First-principles data

* monoclinic GeH$_3$BCl$_5$NSi [P2$_1$/m]: CHGNet 0.3.0+D3(BJ) (machine-learned potential) mean atomic volume 20 Å³ per atom
* rhombohedral In$_6$GaSb$_7$ [R3]: SevenNet-l3i5+D3(BJ) (machine-learned potential) (remark: without LO-TO splitting) highest phonon wavenumber at q = 0 (without LO–TO splitting) 193 cm⁻¹
* orthorhombic Ca$_3$ZnO$_4$ [Amm2]: GW (G₀W₀@r²SCAN) strong-absorption edge at α = 10 × 10⁴ cm⁻¹ 5.045 eV, R at 589 nm 7.534 %, refractive index at 589 nm 1.757, extinction coefficient k at 589 nm 0.000, refractive index at 193 nm 1.940, extinction coefficient k at 193 nm 0.237
* Ni6Cu2SnPb11 [Pm]: r²SCAN+rVV10 E$_f$ 0.1 eV atom⁻¹
* tetragonal Pt$_2$B [P4/mmm]: PBEsol E$_f$ -0.1 eV atom⁻¹
* hexagonal Mn$_5$Si$_3$ [P6$_3$/mcm]: r²SCAN (remark: doubtful: the average over energy may be far from the value at the Fermi level itself, and can even change the other way) average DOS within approximately ±0.4 eV of the Fermi level 0.937 states/eV per atom
* WMoO$_6$, two-dimensional (2D) nanosheet, +0.8% in-plane biaxial strain: HSE12s (remark: doubtful) valence band maximum below the vacuum level 9.6 eV
* rhombohedral BaLa$_2$Ir [R$\bar{3}$m], (0001)-plane biaxial strain: -1%: r²SCAN+SOC mean atomic volume 41 Å³ per atom
* cubic Sr$_3$PbO$_4$ [Pm$\bar{3}$m]: HSE06 electron effective mass m* 0.33 mₑ
* trigonal Zr$_3$NbGa$_2$C$_2$ [P$\bar{3}$m1], P$\bar{3}$m1 ordering, 0% unlike pairs: OFR2 (remark: doubtful: it includes the strain energy of another functional's geometry) E$_f$ -0.8 eV atom⁻¹
* triclinic Ti$_8$FeCo$_3$In$_4$ [P1], under 12 GPa pressure: r²SCAN average DOS within approximately ±0.4 eV of the Fermi level 0.812 states/eV per atom
* triclinic Mg$_3$HgTi$_4$N$_8$ [P1]: PET-MAD-S 1.6 (machine-learned potential) modulus of rigidity (Hill average) 51.83 GPa, E$_{VRH}$ 138.0 GPa, VRH Poisson's ratio 0.331, polycrystalline longitudinal sound velocity 6.663 km s⁻¹, polycrystalline transverse sound velocity 3.346 km s⁻¹, Θ$_D$ (elastic) 475.9 K
* rhombohedral Al$_2$SnI$_6$ [R3]: HSE06+D3 theoretical band gap 2.8 eV
* chi-WCo$_3$, (0001)-plane biaxial strain: +1.2%: r²SCAN net magnetization 0.4 Bohr magnetons per atom
* trigonal CaPAsO$_6$ [P312]: revTPSS electron effective mass m* 0.56 mₑ
* monoclinic V$_{10}$Ru [C2/m], (001) plane strained biaxially by +2%, remaining dimensions unchanged: r²SCAN average DOS within approximately ±0.4 eV of the Fermi level 1.290 states/eV per atom, ⟨σ$_∥$⟩ (tension positive) 7.925 GPa
* tetragonal C$_8$H$_{32}$N$_4$O$_{16}$P$_4$ [I$\bar{4}$], under 1 GPa pressure: rVV10 mean atomic volume 8 Å³ per atom
* α-SnO [P4/nmm], -1.2% uniaxial strain along [110]: LDA mean atomic volume 17 Å³ per atom [observed: unstrained SnO (P4/nmm): volume 17.46 Å³/atom (diffraction)]
* K3AsP2 [C2/c]: PBEsol lattice parameter a 9.643 Å, b-axis lattice constant 9.718 Å, cell parameter along the c axis 8.846 Å, ρ 2.189 g/cc, mean nearest-neighbour (NN) spacing 2.731 Å, lattice angle β of the conventional cell 111.5 °
* Hf2TiCrN4 [Imma], Imma order with 62% unlike pairs: r²SCAN net magnetization 0.3 Bohr magnetons per atom
* tetragonal MgAg$_2$MoSe$_4$ [I$\bar{4}$]: PBEsol (remark: not the ground state) modulus of rigidity (Hill average) 10.72 GPa, E$_{VRH}$ 30.23 GPa, C11 67.24 GPa, C12 50.82 GPa, C13 51.57 GPa, C33 63.58 GPa
* tetragonal FePb$_4$S$_2$Te$_3$ [I4mm]: PET-OMat-S (machine-learned potential) mean atomic volume 30 Å³ per atom
* monoclinic AgIn$_8$Bi$_2$ [C2/m], (100)-plane biaxial strain: -1.2%: PBEsol lattice parameter a 16.89 Å, b-axis lattice constant 5.019 Å, cell parameter along the c axis 6.850 Å, ρ 8.475 g/cc, mean nearest-neighbour (NN) spacing 3.064 Å, minimum first-shell distance around Bi 3.218 Å
* cubic YGaBr$_6$ [Fm$\bar{3}$m]: SevenNet-0 (machine-learned potential) (remark: without LO-TO splitting) highest phonon wavenumber at q = 0 (without LO–TO splitting) 209 cm⁻¹